PBEsol gives a freestanding sheet of Ge4H (with Cl for the outermost H) an electron affinity of 5.63 eV.
PBE gives a freestanding sheet of La2O2Bi2SeS3 (remark: doubtful: the cell and its end members may not have kept one structure) a mixing enthalpy ΔH_mix with respect to LaOBiS2 and LaOBiSe2 in the same 2D structure of 14.43 meV atom⁻¹.
LDA predicts that Pd2Pt2SiGe3 (Pm, #6) has a DOS within ~0.4 eV of E_F of 0.270 states/eV per atom and a PdPtGe2–PdPtSi2 mixing energy (Pmc21 endmembers as reference) of 8.005 meV atom⁻¹.
vdW-DF predicts that Ba2SrTi3O9 (Pmm2, #25) has a calculated widest DOS gap near the Fermi level E_F of 1.856 eV and a calculated E_gap (HOMO-LUMO) of 1.856 eV.
PW91 predicts that a (010)-oriented BeHgZnTe3 surface (Cm, #8) (8.5 Å film) has an electron affinity of 3.63 eV.
PBE gives a (110)-oriented FeCu3 surface (P4/mmm, #123) (5.4 Å film) a magnetic moment of 0.74 μB per atom.
PBE gives Li3In (Fm-3m) a unit-cell edge length a of 6.643 Å, a crystallographic density D_x of 3.074 g/cm^3, an average nearest-neighbour interatomic distance of 2.876 Å and a shortest interatomic distance of 2.876 Å.
r2SCAN+rVV10 gives a freestanding sheet of rhombohedral chromium(III) bromide (1 layer) a VBM depth below vacuum of 6.97 eV.
PBEsol predicts that Si8Ge3C5 (I-4m2) (remark: doubtful: the cell and its end members may not have kept one structure) has a SiC–SiGe mixing energy (F-43m endmembers as reference) of 428.4 meV atom⁻¹.
PBE+D3(BJ) gives W3MoSe4S4 (Pm, #6) a crystallographic density D_x of 8.109 g/cm^3, an average nearest-neighbour interatomic distance of 2.446 Å, a unit-cell edge length a of 5.558 Å, a lattice parameter b of 3.213 Å, a c-axis length of 12.52 Å and a β angle of the conventional unit cell of 90.90 °.
PBEsol predicts that a (0001)-oriented film of magnesium metatitanate (about 9 Å thick, with Sn for the outermost Mg) has an electron affinity of 3.00 eV.
PBE gives a (11-20)-oriented InGaNAs surface (P3m1, #156) (7.4 Å film) a surface formation energy of -0.18 J m⁻².
HSE06 gives Sn2TeSSe2 (P2/m) (remark: doubtful: the step to a band edge, which was taken from another method's bands, may not hold here) a calculated direct gap E_g,dir of 0.660 eV.
r2SCAN gives a substitutional iron impurity at the indium site in zinc-blende indium(III) antimonide (F-43m, #216) (1 in 16) a total spin magnetic moment of the cell of 5 μ_B and a largest atomic spin magnetic moment of 3.514 μ_B.
In the lab, NbC (Fm-3m) shows a mean surface energy of 2.35 J/m². RPBE predicts that the (0001) surface of NbC (P63/mmc) (4.4 Å film) has a surface formation energy of 1.70 J m⁻².
PBEsol gives a substitutional germanium impurity at the indium site in CuIn2O4 (I41/amd, #141) (1 in 8) a DOS within ~0.4 eV of E_F of 0.498 states/eV per atom, a degree of spin polarisation around E_F of -68.93 %, a total spin magnetic moment of the cell of 3 μ_B and a largest atomic spin magnetic moment of 0.506 μ_B.
PBE predicts that a (110)-oriented B2 MgY surface (Pm-3m, #221) (13.4 Å film) has an average nearest-neighbour interatomic distance of 3.252 Å, a film thickness (nucleus to nucleus) of 10.90 Å and a shortest interatomic distance of 3.206 Å.
r2SCAN gives InGaAlAs3 (P63mc) a formation energy per atom of -0.45 eV/atom.
PBEsol gives Zr substituting for Ta (site 1 of 2) in Ta3Mo2C5 (C2/m) (1 in 9) a DOS within ~0.4 eV of E_F of 0.355 states/eV per atom.
PET-OMAD-S (machine-learned potential) predicts that Al2AsSb (P3m1, #156) has a formation energy per atom of -0.24 eV/atom.
optB88-vdW predicts that a freestanding sheet of W2S3Se (Cm, #8) (2 layers) (remark: doubtful) has a VBM depth below vacuum of 4.82 eV.
Measurements on MnPtSb (F-43m) find a volume of 19.86 Å³/atom (diffraction). CHGNet 0.3.0 (machine-learned potential) gives MnPtSb (F-43m) a volume per atom of 20.4 Å³ per atom.
PBE predicts that K6NbSbSe8 (R3, #146) (remark: doubtful: it includes the strain energy of another functional's geometry) has a formation energy per atom of -0.99 eV/atom.
When ZnTe (F-43m) is measured, the surface energy is 0.56 J/m² ((110) face, fracture energy, fracture experiments). PBEsol gives a (10-10)-oriented zinc telluride surface (P6422, #181) (6.2 Å film) a surface formation energy of 0.32 J m⁻².
PBE gives SnPb5Ge6Si8 (Pm) a crystallographic density D_x of 5.511 g/cm^3, an average nearest-neighbour interatomic distance of 2.534 Å, a unit-cell edge length a of 7.356 Å, a lattice parameter b of 4.282 Å, a c-axis length of 17.52 Å and a β angle of the conventional unit cell of 97.77 °.
rev-vdW-DF2 gives Sb substituting for Te (next to 3 W) in WMoTe4 (P-6m2) (under +1% of biaxial strain in the (0001) plane, 1 in 16) a unit-cell edge length a of 3.571 Å, a c-axis length of 13.75 Å, a mean dopant–neighbour distance over the 3 closest atoms of 2.771 Å and an atomic volume change ΔΩ/Ω_0 of -1.770 %.
rev-vdW-DF2 predicts that a sheet of Ge2PBr (Pmn21) (1 layer) has a formation energy per atom of -0.25 eV/atom.
PBE predicts that Pb2CdS2Se (P3m1, #156) has a unit-cell edge length a of 4.176 Å and a c-axis length of 10.22 Å.
LDA predicts that Cl substituting for C in W2C (Pbcn) (1 in 8) has a DOS within ~0.4 eV of E_F of 0.491 states/eV per atom.
When CuInSe2 (I-42d) is measured, the electron affinity is 4.58 eV. LDA predicts that a (110)-oriented chalcopyrite copper indium diselenide surface (6.2 Å film) has an electron affinity of 4.40 eV.
vdW-DF-cx predicts that Nb2Br5Cl3 (Cm, #8) has a volume per atom of 25.7 Å³ per atom.
BLYP gives the (10-10) surface of CoAg (R-3m) (4.6 Å film) a DOS within ~0.2 eV of E_F of 1.409 states/eV per atom, a degree of spin polarisation around E_F of -80.71 % and a largest atomic spin magnetic moment of 1.911 μ_B.